DFT results

hexagonal niobium diboride, at a pressure of 8 GPa; DFT (PBEsol); lattice constant a 3.071 angstrom; c-axis lattice parameter 3.257 angstrom; density ρ 7.149 g/cm³; mean NN distance 1.984 angstrom; minimum first-shell distance around Nb 2.407 angstrom; largest Nb–ligand distance in the first coordination shell 2.407 angstrom [measured: NbB2 (hexagonal, P6/mmm) at ambient pressure: a = 3.09, c = 3.3 Å, density = 6.97 g/cm³]
rhombohedral zirconium chloronitride (ZrNCl) (R-3m), at a pressure of 6 GPa; PBE+D3(BJ); lattice constant a 3.555 angstrom; c-axis lattice parameter 25.92 angstrom; density ρ 4.941 g/cm³; mean NN distance 2.304 angstrom; minimum first-shell distance around Cl 2.708 angstrom; largest Cl–ligand distance in the first coordination shell 3.025 angstrom [measured: ZrNCl (R-3m) at ambient pressure: a = 3.604, c = 27.672 Å (diffraction)]